Calculated properties

compound  symmetry  case  theory  calculated band gap [eV]  expt.
Cu2InAlS4  I-4  -  hybrid DFT (HSE06)  2.11  -
ordered Mg₀.₄Cd₀.₂Zn₀.₄Se  R3m, No. 160  +1.5% biaxial strain in the (0001) plane  GW (G0W0 from r2SCAN)  2.43  -
Sn3InO  Pm-3m  -  r2SCAN+D3(BJ)  0.00  -
ordered Cd₀.₅Hg₀.₂₅Mg₀.₂₅Se  Pmm2, No. 25  -  evGW0@r2SCAN  1.46  -
ZrSnO₄  I-4m2, No. 119  +2.4% biaxial strain in the (001) plane  TM  3.11  -
Al3AsSb2  Pmm2  -  hybrid DFT (HSE06)  1.33  -
calcium fluoride (CaF₂)  Fm-3m, No. 225  -2% uniaxial strain along [110]  DFT (r2SCAN)  8.06  unstrained CaF2 (Fm-3m): band gap = 11.8 eV
Mg₂BeHg₃Te₆  P3m1, No. 156  on the lattice of Mg2BeCd3Te6  MN15  1.72  -
In2O3  C2/m  -  evGW@r2SCAN  2.01  In2O3 (Ia-3): band gap = 2.7 eV
Ca₃Sc₂O₇  I4/mmm, No. 139  -  hybrid DFT (HSE06)  0.00  -
MgTiCuZn  F-43m, No. 216  +1% biaxial strain in the (110) plane  DFT (r2SCAN)  0.00  -
titanium (Ti)  Fddd, No. 70  -  hybrid DFT (HSE06)  0.00  Ti (P63/mmc): band gap = 0 eV (a metal, no gap)
4H-zinc sulfide  -  at 5 GPa  HSE12s  3.88  ZnS (4H, P63mc) at ambient pressure: band gap = 3.85 eV
HfSn₂S₆  R-3, No. 148  at 1 GPa  optB86b-vdW  0.40  -
macedonite (lead titanate)  -  +1.5% shear strain between [110] and [001]  N12-SX  3.25  -
IrMnTe₄  P2/m, No. 10  -  hybrid DFT (HSE06)  0.00  -
ordered AgAlSe₁.₅S₀.₅  C2, No. 5  -  hybrid DFT (HSE06)  2.53  -
TiO2  I-4  on the lattice of GeO2  vdW-DF2  3.68  unstrained TiO2 (phase not stated): band gap = 3.03 eV (0 K, direct)
CdSiF₆  R-3, No. 148  +2% biaxial strain in the (10-10) plane  hybrid DFT (HSE06)  7.40  -
ordered ScTe₀.₅S₀.₅  P6₃/mmc, No. 194  -3.6% biaxial strain in the (0001) plane, other dimensions held  hybrid DFT (HSE06)  0.00  -
ordered Cu₂Sn₀.₅Si₀.₅S₃  Cm, No. 8  -1.2% biaxial strain in the (001) plane  DD-PBE0  1.16  unstrained Cu2Sn0.5Si0.5S3 (alloy, Cc): band gap = 1.4 eV
ordered Mg₀.₂₅Cd₀.₂₅Zn₀.₅Se  Amm2, No. 38  -  GW (G0W0 from r2SCAN)  2.46  -
Ta₃TiCo₂  Fmm2, No. 42  -  hybrid DFT (HSE06)  0.00  -
W3TiN4  Pm  -  DFT (PBEsol)  0.00  -
Ca₂PbSe₃  P-3m1, No. 164  -  DSH  2.61  -
Pb₃Ge₂HgTe₆  C2/m, No. 12  -  hybrid DFT (HSE06)  0.00  -
Ba3PtN  Pm-3m  -  HISS  0.00  -
AlSiAs  Cm  -  hybrid DFT (HSE06)  1.66  -
silica (SiO₂)  R32, No. 155  at 20 GPa  DFT (LDA)  4.89  SiO2 (quartz, P3121) at ambient pressure: band gap = 9.0 eV (approximate)
CdZn₅S₆  P-4m2, No. 115  -  DD-r2SCANH  3.56  -
ordered Cd₀.₆Zn₀.₄Te  R3m, No. 160  +1.5% uniaxial strain along [11-20]  HSEsol  1.56  Cd0.6Zn0.4Te (alloy, F-43m): band gap = 1.84 eV (film, 4.5 K, exciton photoluminescence plus binding energy)
Pd₂Sn₃  P-3m1, No. 164  -  HISS  0.00  -